Q: What does G0W0 from r2SCAN give for Ca3YSb3 (R3c) (start: r²SCAN)?
A: The least direct gap by G0W0 from r2SCAN is 1.35 eV and the excess of the least direct gap over the band gap by G0W0 from r2SCAN is 0.45 eV.

Q: What does G0W0 from r2SCAN give for monoclinic RuPSe (P2_1/c)?
A: The least direct gap by G0W0 from r2SCAN is 1.85 eV and the excess of the least direct gap over the band gap by G0W0 from r2SCAN is 0.15 eV.

In experiments on LaH3 (Fm-3m), the optical gap is 1.87 eV.
Q: What does G0W0 from r2SCAN give for fcc LaH3?
A: The least direct gap by G0W0 from r2SCAN is 0.87 eV and the excess of the least direct gap over the band gap by G0W0 from r2SCAN is 0.17 eV.

Task: estimate the G0W0 from r2SCAN result for monoclinic Te7SCl2 (Cm) (start: r²SCAN).
Answer: least direct gap by G0W0 from r2SCAN 1.82 eV and excess of the least direct gap over the band gap by G0W0 from r2SCAN 0.31 eV

Experimentally, Hf3N4 (I-43d) has a band gap of 1.8 eV (at an unstated temperature, by x-ray absorption and emission).
Q: What does G0W0 from r2SCAN give for orthorhombic Hf3N4 (Pnma) (start: r²SCAN)?
A: The least direct gap by G0W0 from r2SCAN is 1.97 eV and the excess of the least direct gap over the band gap by G0W0 from r2SCAN is 0.00 eV.

Task: estimate the G0W0 from r2SCAN result for delafossite LuAgO2 (R-3m).
Answer: least direct gap by G0W0 from r2SCAN 4.67 eV and excess of the least direct gap over the band gap by G0W0 from r2SCAN 0.71 eV

Task: estimate the G0W0 from r2SCAN result for tetragonal Bi2YLiCs2 (P-4m2) (start: r²SCAN).
Answer: least direct gap by G0W0 from r2SCAN 2.29 eV and excess of the least direct gap over the band gap by G0W0 from r2SCAN 0.07 eV

Q: What does G0W0 from r2SCAN give for Zr2IBr3 (P-6m2) (start: r²SCAN)?
A: The least direct gap by G0W0 from r2SCAN is 1.59 eV and the excess of the least direct gap over the band gap by G0W0 from r2SCAN is 0.74 eV.

Task: estimate the G0W0 from r2SCAN result for (AsCl4)(BCl4) (P-42m) (start: r²SCAN).
Answer: least direct gap by G0W0 from r2SCAN 3.91 eV and excess of the least direct gap over the band gap by G0W0 from r2SCAN 0.05 eV

Task: estimate the G0W0 from r2SCAN result for trigonal GeMo2Si3N8 (P3m1) (start: r²SCAN).
Answer: least direct gap by G0W0 from r2SCAN 2.22 eV and excess of the least direct gap over the band gap by G0W0 from r2SCAN 0.39 eV

In experiments on MgSiN2 (Pna21), the smallest direct gap is 6.35 eV (film, optical transmittance).
Task: estimate the G0W0 from r2SCAN result for orthorhombic MgSiN2 (start: r²SCAN).
Answer: least direct gap by G0W0 from r2SCAN 6.73 eV and excess of the least direct gap over the band gap by G0W0 from r2SCAN 0.45 eV

Q: What does G0W0 from r2SCAN give for α-Sr3P2O8?
A: The least direct gap by G0W0 from r2SCAN is 8.95 eV and the excess of the least direct gap over the band gap by G0W0 from r2SCAN is 0.16 eV.

As measured, TlS (TlS II, α-NaFeO2 type, R-3m) has an optical gap of 1.0 eV (298 K, metastable high-pressure phase, measured at ambient pressure; approximate, ±0.1 eV, optical absorption).
Task: estimate the G0W0 from r2SCAN result for tetragonal TlS (I4/mcm) (start: r²SCAN).
Answer: least direct gap by G0W0 from r2SCAN 1.81 eV and excess of the least direct gap over the band gap by G0W0 from r2SCAN 0.46 eV

Q: What does G0W0 from r2SCAN give for tetragonal AlKO2 (I-42d) (start: r²SCAN)?
A: The least direct gap by G0W0 from r2SCAN is 7.30 eV and the excess of the least direct gap over the band gap by G0W0 from r2SCAN is 0.00 eV.

Task: estimate the G0W0 from r2SCAN result for rhombohedral BiLiS2 (R-3m) (start: r²SCAN).
Answer: least direct gap by G0W0 from r2SCAN 2.14 eV and excess of the least direct gap over the band gap by G0W0 from r2SCAN 0.00 eV

Task: estimate the G0W0 from r2SCAN result for trigonal Cd5HgBa3P6 (P31m) (start: r²SCAN).
Answer: least direct gap by G0W0 from r2SCAN 1.19 eV and excess of the least direct gap over the band gap by G0W0 from r2SCAN 0.00 eV